- monoclinic W10GeSi5 (C2, monoclinic), Ga_{Si} defect (next to 2 Ge and 8 W), substitution level 1/10: r²SCAN a 10.88 Å, cell parameter along the b axis 9.682 Å, cell length c 4.954 Å, average distance from the dopant site to its 10 nearest neighbors 2.621 Å, relative change in volume per atom 0.540 %
- cubic NbFe4Pd (F-43m, cubic): r²SCAN a 6.820 Å
- Y3TiGa12 (P4/mmm): r²SCAN a 4.179 Å, cell length c 16.70 Å
- Sc12TiCu13O26 (R-3): r²SCAN a 11.55 Å, cell length c 17.05 Å
- rhombohedral Ir2Co5 (R-3m, rhombohedral), Rh_{Co} defect (site 2 of 3), Rh doping level: 5%: GGA-PBEsol a 2.590 Å, cell length c 42.94 Å, average distance from the dopant site to its 12 nearest neighbors 2.548 Å, relative change in volume per atom 0.873 %
- orthorhombic PbO2 (Pnma, orthorhombic), Co_{Pb} defect, substitution level 1/8: r²SCAN a 8.293 Å, cell parameter along the b axis 3.398 Å, cell length c 5.594 Å, average distance from the dopant site to its 7 nearest neighbors 2.069 Å, relative change in volume per atom -1.857 %
- Na2LaReN4 (C2): GGA-PBEsol a 7.605 Å, cell parameter along the b axis 9.648 Å, cell length c 5.378 Å, mass density 5.083 g/cm³, average nearest-neighbour interatomic distance 2.054 Å, mean Re–neighbor distance (4 nearest neighbors) 1.832 Å
- hexagonal SrPdAu4 (P-6m2, hexagonal), Hf_{Sr} defect, substitution level 1/6: r²SCAN a 5.560 Å, cell length c 4.608 Å, average distance from the dopant site to its 18 nearest neighbors 3.399 Å, relative change in volume per atom -0.684 %
- ferroelectric LiNbO3, Si_{Li} defect, substitution level 1/8: r²SCAN a 5.116 Å, cell length c 13.92 Å, average distance from the dopant site to its 6 nearest neighbors 1.813 Å, relative change in volume per atom -0.598 %
- tetragonal MgIrZn (I4mm, tetragonal): r²SCAN a 3.153 Å, cell length c 8.951 Å, mass density 10.52 g/cm³, average nearest-neighbour interatomic distance 2.617 Å, closest atom–atom distance 2.578 Å
- NiAs-type TiS, Pt_{Ti} defect, substitution level 1/18: r²SCAN a 3.309 Å, cell length c 6.354 Å, average distance from the dopant site to its 6 nearest neighbors 2.609 Å, relative change in volume per atom 1.860 %
- InAl4P5 (I-4): HSE a 8.778 Å, cell length c 5.558 Å, mass density 2.928 g/cm³, average nearest-neighbour interatomic distance 2.387 Å, closest atom–atom distance 2.368 Å
- rhombohedral MgCdIn4O8 (R3m, rhombohedral): r²SCAN a 6.428 Å, cell length c 15.59 Å
- Ni6Cu7Al (Amm2): GGA-PBEsol a 4.099 Å, cell parameter along the b axis 2.533 Å, cell length c 29.70 Å
- triclinic Ti2Ta2C3 (P-1, triclinic): r²SCAN a 3.117 Å, cell parameter along the b axis 5.325 Å, cell length c 5.414 Å
- orthorhombic SrCaAuSi3 (Fmmm, orthorhombic), Sb_{Si} defect (site 1 of 2), substitution level 1/12: r²SCAN a 8.374 Å, cell parameter along the b axis 9.121 Å, cell length c 14.47 Å, average distance from the dopant site to its 3 nearest neighbors 2.591 Å, relative change in volume per atom 2.540 %
- double perovskite Ba2MgMoO6, Sb_{Mg} defect, substitution level 1/4: r²SCAN a 8.122 Å, average distance from the dopant site to its 6 nearest neighbors 1.981 Å, relative change in volume per atom 1.014 %
- orthorhombic SrZrSe3 (Pnma, orthorhombic), Br_{Se} defect (next to 3 Zr), substitution level 1/24: r²SCAN a 9.057 Å, cell parameter along the b axis 3.984 Å, cell length c 14.55 Å, average distance from the dopant site to its 3 nearest neighbors 2.879 Å, relative change in volume per atom 0.032 %
- Ag2PdSn (P-6m2), Cd substituting for Pd, 1 in 9: r²SCAN a 3.049 Å, cell length c 9.398 Å, average distance from the dopant site to its 12 nearest neighbors 2.952 Å, relative change in volume per atom 0.686 %
- monoclinic Na5NpO6 (C2/m, monoclinic), Cl_{O} defect (site 1 of 2), substitution level 1/18: GGA-PBEsol a 5.891 Å, cell parameter along the b axis 10.11 Å, cell length c 5.824 Å, mean dopant–nearest-neighbour distance 2.504 Å, relative change in volume per atom 4.629 %
- TaMo15 (Pm-3m): r²SCAN a 6.317 Å
- triclinic US2O9 (P-1, triclinic): GGA-PBEsol a 6.606 Å, cell parameter along the b axis 6.878 Å, cell length c 8.108 Å [measured: a = 6.478, b = 6.842, c = 8.001 Å (on the paper's own axes)]
- mu-Ta6Ni7: r²SCAN a 4.828 Å, cell length c 26.28 Å, mass density 14.05 g/cm³, average nearest-neighbour interatomic distance 2.526 Å, closest atom–atom distance 2.406 Å
- tetragonal NiAl2O4 (I41/amd, tetragonal), In_{Al} defect, substitution level 1/8: GGA-PBEsol a 5.787 Å, cell length c 8.146 Å, average distance from the dopant site to its 6 nearest neighbors 2.139 Å, relative change in volume per atom 3.768 %
- scheelite-type LuVO4 (I41/a, tetragonal): HSE a 4.970 Å, cell length c 11.05 Å
- Ti2WSi2 (P4/mbm): r²SCAN a 6.511 Å, cell length c 3.459 Å
- tetragonal Sc2Ti2CBi2 (I4/mmm, tetragonal): r²SCAN a 4.271 Å, cell length c 15.05 Å, mass density 7.445 g/cm³, average nearest-neighbour interatomic distance 2.434 Å, closest atom–atom distance 2.136 Å
- monoclinic V5Mo (C2/m, monoclinic): r²SCAN a 9.030 Å, cell parameter along the b axis 4.254 Å, cell length c 5.206 Å, mass density 7.122 g/cm³, average nearest-neighbour interatomic distance 2.574 Å, β angle of the conventional unit cell 125.1 deg
- CaNiGe (P4/nmm): r²SCAN a 4.165 Å, cell length c 6.600 Å [measured: a = 4.193, c = 6.626 Å (X-ray diffraction)]
- tetragonal Ni12ZnSb3 (P4/mmm, tetragonal): r²SCAN a 3.675 Å, cell length c 14.40 Å
- Hf2FeIr2CuGa2 (P-4m2): r²SCAN a 4.396 Å, cell length c 6.229 Å
- triclinic AgCu3In4Te8 (P1, triclinic), Pb_{Cu} defect (site 1 of 3), substitution level 1/6: r²SCAN a 6.411 Å, cell parameter along the b axis 7.822 Å, cell length c 11.99 Å, average distance from the dopant site to its 4 nearest neighbors 3.111 Å, relative change in volume per atom 5.015 %